Calculated properties

DFT (r2SCAN) gives ordered CdSe0.2S0.8 (space group No. 160) a volume of 26 Å³/atom.

DFT (r2SCAN) predicts that ordered Ba3Sb0.5P1.5 (space group No. 122) has a volume of 38 Å³/atom.

As measured, Ca2SnO4 (Pbam) has a volume of 13.02 Å³/atom (diffraction). DFT (r2SCAN) gives calcium orthostannate (Ca2SnO4) (space group No. 55) a volume of 13 Å³/atom.

DFT (PBEsol) predicts that PrPd2As2 (space group No. 139) has a volume of 19 Å³/atom.

DFT (r2SCAN) predicts that ordered CdTe0.25S0.75 (space group No. 121) has a volume of 28 Å³/atom.

DFT (r2SCAN) predicts that BaWN3 (space group P21/c) has a volume of 17 Å³/atom.

DFT (r2SCAN) predicts that Ga2Si2O7 (space group No. 14) has a volume of 11 Å³/atom.

r2SCAN+rVV10 predicts that Y3HgTe2 (space group P-3m1) has a volume of 29 Å³/atom.

DFT (r2SCAN) gives FeAlSi (space group I4mm) a volume of 12 Å³/atom.

In the lab, NbTe2 (C2/m) shows a volume of 26.20 Å³/atom (diffraction). r2SCAN+rVV10 gives monoclinic niobium ditelluride (space group No. 12) a volume of 27 Å³/atom.

DFT (r2SCAN) gives ZrVGe (space group No. 139) a volume of 17 Å³/atom.

r2SCAN+rVV10 gives AlGeSe (space group No. 166) a volume of 24 Å³/atom.

DFT (r2SCAN) gives SrTa2Sb2O9 (space group Fmm2) a volume of 14 Å³/atom.

Measurements on SrZrO3 (Pnma) find a volume of 13.79 Å³/atom (diffraction). DFT (r2SCAN) predicts that orthorhombic perovskite SZO (space group No. 62) has a volume of 14 Å³/atom.

DFT (r2SCAN) predicts that ordered MoAs0.5P1.5 (space group No. 8) has a volume of 15 Å³/atom.

Experimentally, MoCoB (Pnma) has a volume of 10.26 Å³/atom (diffraction). DFT (r2SCAN) gives MoCoB (space group Pnma) a volume of 10 Å³/atom.

DFT (r2SCAN) predicts that Ti6InSb (space group No. 200) has a volume of 18 Å³/atom.

DFT (r2SCAN) predicts that NdCu2Al5 (space group Immm) has a volume of 17 Å³/atom.

DFT (r2SCAN) predicts that Hf3Rh2C2 (space group No. 139) has a volume of 14 Å³/atom.